Calculated properties

crystal & symmetry & case & expt. & method & remark & result \\
\hline
CuZnCl4 & P-4m2, #115 & neutral Vac_Zn center, cell size N_atoms = 24 & - & PBE+D3(BJ) & - & average outward relaxation of the first-neighbor shell around the defect -0.212 angstrom; displacement d_max of the most displaced host atom 0.417 angstrom \\
zinc-blende scandium nitride(110) surface & - & 5.1 Å slab & - & PET-OMat-S (machine-learned potential) & - & surface formation energy 1.54 J m⁻² \\
AlIn2P2As & Cm, #8 & - & - & DFT-PBE & - & V/N 25.3 Å³/atom \\
β-LiPb & Pm-3m & (110) surface, 14.9 Å film & - & DFT-PBE & doubtful: it includes the strain energy of another functional's geometry & surface formation energy 0.45 J m⁻² \\
Cd3MnTe4 & Pmm2, #25 & Bi_Te center (next to 3 Cd and 1 Mn), on 1 of 16 sublattice sites & - & DFT (LDA) & doubtful: it includes the strain energy of another functional's geometry & energy of substitution 1.68 eV \\
NbAsP & Cm, #8 & - & - & DFT-PBE & - & ΔHf -0.61 eV per atom \\
SnGe2Se2Te(11-20) surface & P3m1, #156 & 4.1 Å slab & - & HSEsol & - & theoretical bandgap 1.53 eV \\
ordered Ge0.5Si2.5N4 & Pm, #6 & neutral Vac_N center (site 1 of 8), cell size N_atoms = 28 & - & DFT-PBE & - & average outward relaxation of the first-neighbor shell around the defect -0.093 angstrom; displacement d_max of the most displaced host atom 0.435 angstrom \\
BaMnAu2 & P4/mmm & (110) surface, 7.3 Å film & - & DFT-PBEsol & - & work function φ 2.65 eV \\
MnBi & - & (10-10) film, about 11 Å thick, with As for the outermost Bi & - & DFT-PBE & - & total magnetic moment per atom 1.79 μB per atom \\
Ta2O5 (tantalum pentoxide) & Cm, #8 & - & Ta2O5 (phase not stated): formation enthalpy -2050 kJ/mol (298 K) & DFT-PBEsol & - & ΔHf -2.85 eV per atom \\
Cd2MgZnS3Te & Pm & neutral Cd vacancy (next to 3 S and 1 Te), 32-atom cell & - & DFT-PBE & doubtful: the moment doesn't fit the electron count, so bands are partly filled on this k-mesh & theoretical maximum bandgap in the neighbourhood of the Fermi energy 1.403 eV; theoretical energy gap between occupied and unoccupied states 0.000 eV \\
Li4Zn4As3P & P-43m, #215 & - & - & DFT-PBE & - & V/N 17.2 Å³/atom \\
Ru3MnO8 & C2/m, #12 & neutral H_i center, cell size N_atoms = 24 & - & BLYP & - & average DOS within approximately ±0.4 eV of the Fermi level 0.568 states/eV per atom; spin polarization around the Fermi energy 6.27 %; total spin moment per cell 3.589 μ_B; highest spin moment of any atom 2.519 μ_B \\
Al4N3F3(100) surface & C2, #5 & 12.3 Å slab & - & DFT-PBE & - & surface formation energy 1.68 J m⁻² \\
Cs5AgSe3 & P-62m, #189 & - & - & DFT-PBE & - & ΔHf -0.87 eV per atom \\
AlTaO4 (aluminum tantalate) & P2/c, #13 & (001)-oriented surface, 7.3 Å slab & - & DFT-PBEsol & - & E_vac − E_VBM 6.65 eV \\
3R-tungsten disulfide & R3m, #160 & two-dimensional (2D) nanosheet, layer count 2 & WS2 (R3m): ionisation energy 5.74 eV (film, 1 layer) & DFT-PBEsol & doubtful & E_vac − E_VBM 5.40 eV \\
InGaPAs & I2_12_12_1, #24 & Se_As center, on 1 of 8 sublattice sites & - & PBE+D3 & doubtful: it includes the strain energy of another functional's geometry & energy of substitution 0.18 eV \\
hexagonal potassium antimonide(0001) surface & - & 16.0 Å slab & K3Sb (hexagonal, P63/mmc): electron affinity 1.6 eV (n-type photocathode) & HSE06@PBE & - & electron affinity χ 1.72 eV \\
Hf3Mo2WN6 & P-62m, #189 & - & - & DFT-PBE & doubtful: it includes the strain energy of another functional's geometry & ΔHf -0.83 eV per atom \\
Hf4Al2CN & P-3m1 & neutral Hf vacancy (next to 3 N), 32-atom cell, from the pure elements & - & SevenNet-l3i5 (machine-learned potential) & - & formation energy 3.06 eV \\
CaCl2 & - & (001) film, about 10 Å thick, with Ba for the outermost Ca & - & DFT-r2SCAN & - & E_vac − E_VBM 5.64 eV \\
GeSi2C2Sn(11-20) surface & P3m1, #156 & 5.2 Å slab & - & DFT-PBE & - & average DOS within approximately ±0.2 eV of the Fermi level 0.313 states/eV per atom \\
TiVSi4 & F222 & - & - & PET-OMAD-S (machine-learned potential) & - & ΔHf -0.61 eV per atom \\
ordered Sc0.5In0.5N(10-10) surface & R-3m, #166 & 4.7 Å slab & - & DFT-PBEsol & - & surface formation energy 2.47 J m⁻² \\
wurtzite aluminum arsenide & - & - & AlAs (F-43m): band gap 2.16 eV & DFT-PBEsol & - & theoretical maximum bandgap in the neighbourhood of the Fermi energy 1.650 eV; theoretical energy gap between occupied and unoccupied states 1.650 eV \\
Sr2AgAuP2 & P-6m2, #187 & neutral Vac_Ag center, cell size N_atoms = 24 & - & DFT-PBE & - & average outward relaxation of the first-neighbor shell around the defect -0.025 angstrom; displacement d_max of the most displaced host atom 0.132 angstrom \\
B1 yttrium nitride(001) surface & - & 12.1 Å slab & - & DFT (LDA) & - & electron affinity χ 3.43 eV \\
Pt3TeSe5 & R3, #146 & - & - & PBE+D3(BJ) & - & excess enthalpy over a mechanical mixture of P-3m1 PtSe2 and P-3m1 PtTe2 8.103 meV atom⁻¹ \\
TiNiAl2 & I4/mmm & (100) surface, 6.5 Å film & - & MACE-MPA-0 (machine-learned potential) & - & surface formation energy 1.35 J m⁻² \\
MgCd2Zn3O6 & R3, #146 & - & - & PW91 & - & theoretical bandgap 0.72 eV \\